Task: estimate the WC result for the (110) face of zinc-blende InP (film 14.5 angstroms in thickness).
Answer: E_vac − E_CBM 4.13 eV
As measured, it has an electron affinity of 4.4 eV ((110) face, derived from the photoelectric threshold).

Q: What does r²SCAN+D3(BJ) give for a sheet of W2Mo3S6Se4 [Cm] (1 layer)?
A: The E_vac − E_CBM is 4.08 eV.

Task: estimate the BEEF-vdW result for the (11-20) surface of Ca2Cu2PAs [P-6m2] (8.1 Å film).
Answer: E_vac − E_CBM 3.46 eV

Task: estimate the DFT-HSE06 result for the (001) face of KMnO₄ [Pnma] (film 11.1 angstroms in thickness).
Answer: E_vac − E_CBM 5.22 eV

Q: What does DFT-r2SCAN give for a (100) slab of InAl₂P₂As (thickness t ≈ 8 Å (ordered-cell indices), Sb substitution at the outermost As sites)?
A: The E_vac − E_CBM is 4.15 eV.

Q: What does DFT (LDA) give for the (010) surface of SrW2O6 [C2/m] (13.2 Å film)?
A: The E_vac − E_CBM is 4.91 eV.

Q: What does HSE06+D3 give for a two-dimensional (2D) nanosheet of Sb₂SeTe₂ [P2/m] (2-layer)?
A: The E_vac − E_CBM is 4.44 eV.

Task: estimate the DFT-PBEsol result for the (311) face of α-Sn (slab thickness 9.9 Å, H-passivated).
Answer: E_vac − E_CBM 4.10 eV

Task: estimate the r²SCAN+D3(BJ) result for the (010) face of YMoN₃ [Pmc2₁] (film 11.8 angstroms in thickness).
Answer: E_vac − E_CBM 3.75 eV

Task: estimate the HISS result for the (010) face of YGe₂NbO₆ [Amm2] (film 12.4 angstroms in thickness).
Answer: E_vac − E_CBM 2.91 eV

Q: What does HSEsol give for the (001) face of CsYbI₃ [Pnma] (film 8.3 angstroms in thickness) (remark: 4f levels left out)?
A: The E_vac − E_CBM is 2.23 eV.

Task: estimate the DFT-PBEsol result for the (11-20) surface of InAlTe2 [R3m] (4.1 Å film).
Answer: E_vac − E_CBM 4.63 eV

Q: What does DFT-r2SCAN give for the (010) face of GaAlAsSb [Pmm2] (film 10.5 angstroms in thickness)?
A: The E_vac − E_CBM is 4.19 eV.

Q: What does HSE03 give for a neutral F monovacancy (v_F) (site 2 of 3) in a sheet of MgV₂O₂F₈ (periodic cell with 26 atoms) (remark: doubtful)?
A: The E_vac − E_CBM is 6.90 eV.

Q: What does HSE06+D3 give for a two-dimensional (2D) nanosheet of LaHCl₂ [R3m] (1-layer slab)?
A: The E_vac − E_CBM is 2.46 eV.

Task: estimate the DFT-r2SCAN result for the (110) face of RbKNaSb [F4̄3m] (film 5.8 angstroms in thickness).
Answer: E_vac − E_CBM 1.52 eV